* CuCo2Zr3 in P4/mmm, no. 123, -0.5% biaxial strain parallel to (001): r2SCAN meta-GGA lattice constant a 3.184 Å, lattice constant c 9.597 Å, density 7.769 g/cm³, mean distance to the nearest neighbour 2.748 Å, shortest distance from Co to its first shell of neighbours 2.730 Å, longest distance from Co to its first shell of neighbours 3.253 Å
* HfCdN2 in I4_1/amd, no. 141: r2SCAN meta-GGA lattice constant a 4.520 Å, lattice constant c 9.936 Å, density 10.43 g/cm³, mean distance to the nearest neighbour 2.209 Å
* BeRb4AsP in R3m, no. 160: HSE06 hybrid DFT lattice constant a 5.891 Å, lattice constant c 26.28 Å, density 2.880 g/cm³, mean distance to the nearest neighbour 2.860 Å
* Rh5Ru5Cr2 in Pmmm, no. 47: r2SCAN meta-GGA lattice constant a 3.766 Å, lattice constant b 3.802 Å, lattice constant c 11.15 Å, density 11.69 g/cm³, mean distance to the nearest neighbour 2.609 Å
* C11H20N2O3 in P1, no. 1, under an applied pressure of 4 GPa: r2SCAN+D3(BJ) lattice constant a 5.533 Å, lattice constant b 6.736 Å, lattice constant c 7.095 Å, density 1.528 g/cm³, mean distance to the nearest neighbour 1.124 Å, shortest distance from H to its first shell of neighbours 1.065 Å; vs observed: C11H20N2O3 (P1): a = 6.006, b = 6.878, c = 7.972 Å (single crystal, 298 K, single-crystal X-ray diffraction, on the paper's own axes)
* InTi2Hf2 in Pmmm, no. 47, +2% biaxial strain parallel to (001): r2SCAN meta-GGA lattice constant a 3.271 Å, lattice constant b 4.138 Å, lattice constant c 15.18 Å, density 9.171 g/cm³, mean distance to the nearest neighbour 2.952 Å, shortest distance from Hf to its first shell of neighbours 2.957 Å
* Zn2Hg2SSe3 in P3m1: HSE06 hybrid DFT lattice constant a 4.145 Å, lattice constant c 13.65 Å, density 6.548 g/cm³, mean distance to the nearest neighbour 2.480 Å, shortest distance from S to its first shell of neighbours 2.345 Å, longest distance from S to its first shell of neighbours 2.564 Å
* Bi2MgO6 in P-42_1m, no. 113: r2SCAN meta-GGA lattice constant a 4.901 Å, lattice constant c 9.820 Å, density 7.578 g/cm³, mean distance to the nearest neighbour 2.060 Å
* lanthanum lutetium oxide in P3m1, no. 156: DFT (PBEsol) lattice constant a 3.748 Å, lattice constant c 5.873 Å, density 8.412 g/cm³, mean distance to the nearest neighbour 2.270 Å, shortest distance from O to its first shell of neighbours 2.143 Å, longest distance from O to its first shell of neighbours 3.077 Å
* BaSrTi2O6 in Cm: r2SCAN meta-GGA lattice constant a 5.613 Å, lattice constant b 5.605 Å, lattice constant c 7.921 Å, density 5.553 g/cm³, mean distance to the nearest neighbour 2.069 Å, β of the conventional cell 90.11 °
* tristrontium tungstate in C2/m, no. 12: r2SCAN meta-GGA lattice constant a 10.12 Å, lattice constant b 5.916 Å, lattice constant c 6.000 Å, density 6.019 g/cm³, mean distance to the nearest neighbour 2.100 Å, β of the conventional cell 123.6 °
* NiFe7 in Cmmm, no. 65, +2.4% biaxial strain parallel to (001): DFT (PBEsol) lattice constant a 2.872 Å, lattice constant b 4.023 Å, lattice constant c 15.43 Å, density 8.377 g/cm³, mean distance to the nearest neighbour 2.401 Å, shortest distance from Ni to its first shell of neighbours 2.401 Å
* carbon dioxide in Pbcn, no. 60, under an applied pressure of 6 GPa: HSE06+D3 lattice constant a 4.390 Å, lattice constant b 5.753 Å, lattice constant c 5.345 Å, density 2.165 g/cm³, mean distance to the nearest neighbour 1.159 Å, shortest distance from O to its first shell of neighbours 1.159 Å; vs observed: CO2 (solid, Pa-3) at ambient pressure: density 1.56 g/cm³ (solid)
* MoRu2CrN4 in P3m1, no. 156: r2SCAN meta-GGA lattice constant a 2.766 Å, lattice constant c 11.54 Å, density 8.821 g/cm³, mean distance to the nearest neighbour 2.047 Å
* copper germanide in Pm-3m, no. 221: r2SCAN meta-GGA lattice constant a 3.674 Å, density 8.815 g/cm³, mean distance to the nearest neighbour 2.598 Å, shortest distance from Ge to its first shell of neighbours 2.598 Å, longest distance from Ge to its first shell of neighbours 2.598 Å
* Al6NiTi in C2, no. 5, -1.6% [100] uniaxial strain: r2SCAN meta-GGA lattice constant a 8.687 Å, lattice constant b 11.67 Å, lattice constant c 7.662 Å, density 3.807 g/cm³, mean distance to the nearest neighbour 2.664 Å, shortest distance from Al to its first shell of neighbours 2.639 Å
* 9R-barium ruthenate: r2SCAN meta-GGA lattice constant a 5.754 Å, lattice constant c 21.58 Å, density 6.919 g/cm³, mean distance to the nearest neighbour 2.169 Å, shortest distance from Ru to its first shell of neighbours 1.975 Å, longest distance from Ru to its first shell of neighbours 2.007 Å; vs observed: a = 5.747, c = 21.602 Å (9R)
* copper zinc silicon sulfide in Pmn2_1, no. 31, +4.5% [010] uniaxial strain: r2SCAN meta-GGA lattice constant a 7.184 Å, lattice constant b 6.699 Å, lattice constant c 6.063 Å, density 3.970 g/cm³, mean distance to the nearest neighbour 2.209 Å, shortest distance from Si to its first shell of neighbours 2.145 Å; vs observed: Cu2ZnSiS4 (Pmn21): a = 7.437, b = 6.4, c = 6.139 Å (single crystal, 296 K, single-crystal X-ray diffraction, on the paper's own axes); unstrained Cu2ZnSiS4 (wurtz-stannite, Pmn21): density 3.968 g/cm³ (300 K, X-ray)
* Sc5Co4Ga in P4/mmm: DFT (PBEsol) lattice constant a 3.108 Å, lattice constant c 15.81 Å, density 5.763 g/cm³, mean distance to the nearest neighbour 2.679 Å, shortest distance from Sc to its first shell of neighbours 2.640 Å, longest distance from Sc to its first shell of neighbours 3.108 Å
* cubic perovskite barium bismuthate, under an applied pressure of 3 GPa: DFT (PBEsol) lattice constant a 4.328 Å, density 8.074 g/cm³, change in volume -2.433 %; vs observed: BaBiO3 (orthorhombic) at ambient pressure: density 7.88 g/cm³
* BiFeLaBaO6 in Cm, no. 8: r2SCAN meta-GGA lattice constant a 10.06 Å, lattice constant b 5.871 Å, lattice constant c 5.891 Å, density 7.417 g/cm³, mean distance to the nearest neighbour 2.130 Å, β of the conventional cell 125.0 °
* Ga2Ag2Y in I4/mmm, no. 139: r2SCAN meta-GGA lattice constant a 4.266 Å, lattice constant c 10.73 Å, density 7.551 g/cm³, mean distance to the nearest neighbour 2.645 Å, shortest distance from Ag to its first shell of neighbours 2.601 Å, longest distance from Ag to its first shell of neighbours 2.601 Å
* GeSn11 in P31m, no. 157: r2SCAN meta-GGA lattice constant a 7.925 Å, lattice constant c 7.538 Å, density 5.583 g/cm³, mean distance to the nearest neighbour 2.763 Å, shortest distance from Ge to its first shell of neighbours 2.673 Å, longest distance from Ge to its first shell of neighbours 2.680 Å
* TlSe-type GaInSe2: r2SCAN meta-GGA lattice constant a 8.121 Å, lattice constant c 6.329 Å, density 5.450 g/cm³, mean distance to the nearest neighbour 2.616 Å, shortest distance from Ga to its first shell of neighbours 2.433 Å, longest distance from Ga to its first shell of neighbours 2.433 Å; vs observed: a = 8.051, c = 6.317 Å (X-ray diffraction)